First-principles data

With DFT-PBEsol, we obtain for Na4Mg2CS2 in P4/mmm, no. 123 (remark: doubtful: it includes the strain energy of another functional's geometry) a formation energy of -0.15 eV/atom.
With DFT-PBEsol, we obtain for Li2Zn2NP in R3m a volume of 12.4 Å³/atom.
With DFT-PBE, we obtain for HfGeO4 in Cmmm, no. 65 a hole mass (harmonic mean over directions) of 1.742 m_e.
With PET-OMat-S (machine-learned potential), we obtain for TaW2MoN4 in Amm2 a volume of 10.5 Å³/atom.
With DFT (LDA), we obtain for AgBr in F-43m a hole mass (harmonic mean over directions) of 0.491 m_e. As measured, AgBr (Fm-3m) has a hole mass of 1.71 m_e (single crystal, polaron mass; one of two values from band anisotropy, cyclotron resonance).
With rigid-ion Morse (force field), we obtain for Ba2TiSnO6 in P4/mmm, no. 123 (+1.5% uniaxial strain along [110]) a volume of 13.5 Å³/atom.
With DFT-PBEsol, we obtain for Y2ScInN4 in I-4m2, no. 119 an electron effective mass of 0.29 m_e.
With PBE0@PBE, we obtain for CdCl2 in R-3m a theoretical smallest direct gap of 5.681 eV. Experimentally, it has a band gap of 6.4 eV (single crystal, near-normal-incidence reflectance).
Calculations on Zn2SeTe in P3m1, no. 156 (+1.5% shear strain between [1-100] and [0001]) with Stillinger-Weber (force field) yield an energy relative to the unstrained cell of 0.510 meV/atom and a shear stress of 0.419 GPa.
With DFT (LDA), we obtain for t-ZrO2 a static dielectric constant of 39.9. When it is measured, the static permittivity is 26 (tetragonal, ceramic, 298 K, at 100 kHz).
Calculations on Hf2ZrSnSe8 in I-42m, no. 121 with SevenNet-0+D3(BJ) (machine-learned potential) yield a volume of 23.4 Å³/atom.
With LAK, we obtain for NbVSi2 in Cmmm a density of states at the Fermi level of 0.588 states/eV per atom and a mean Fermi velocity of 5.400 10⁵ m/s.
With DFT-r2SCAN, we obtain for beta′-CdAg a volume of 18.7 Å³/atom. Measurements on it find a volume of 18.46 Å³/atom (diffraction).
Calculations on ZnSiO3 in C2/m, no. 12 (+1% uniaxial strain along [010]) with HSE06@PBE yield a theoretical smallest direct gap of 4.553 eV.
With MACE-MPA-0+D3(BJ) (machine-learned potential), we obtain for InGaPAs in Pmm2 (+0.75% biaxial strain in the (001) plane) an energy relative to the unstrained cell of 0.658 meV/atom and a mean in-plane stress, positive in tension of 0.568 GPa.
With PBE+D3, we obtain for GeSi2N4 in Cc, no. 9 (remark: doubtful: it includes the strain energy of another functional's geometry) a formation energy of -0.73 eV/atom.
With vdW-DF, we obtain for 1T-FeCl2 in P-3m1 a formation energy of -1.07 eV/atom. Experimentally, FeCl2 (lawrencite, R-3m) has a formation enthalpy of -341.8 kJ/mol (298 K).
With PBE+D3(BJ), we obtain for HfSSe in P3m1, no. 156 (-3.6% biaxial strain in the (0001) plane) (remark: without LO-TO splitting) a highest zone-center phonon of 327 cm-1.
With MACE-MPA-0 (machine-learned potential), we obtain for Pt3Co5Si8 in Cm, no. 8 a volume of 13.1 Å³/atom.
Calculations on GaCu2InO4 in P-3m1, no. 164 with r2SCAN+D3(BJ) yield a bulk modulus of 156 GPa.
With DFT-PBE, we obtain for Sn2HgSeTe2 in P-3m1, no. 164 (-1.5% biaxial strain in the (0001) plane, other dimensions held) a density of states within about 0.2 eV of the Fermi level of 0.406 states/eV per atom and a mean in-plane stress, positive in tension of -1.591 GPa.
Calculations on rock-salt AlN with DFT-PBE yield a bulk modulus of 253 GPa. As measured, it has a bulk modulus of 221 GPa (rock-salt, high-pressure phase, zero-pressure value, energy-dispersive XRD).
With DFT-HSE06, we obtain for a sheet of ScGe2SbSe5 (-1.5% biaxial strain in its plane) (remark: doubtful) an electron affinity of 3.82 eV.
Calculations on SiGe in Pmma, no. 51 with DFT-PBEsol yield a bulk modulus of 82 GPa.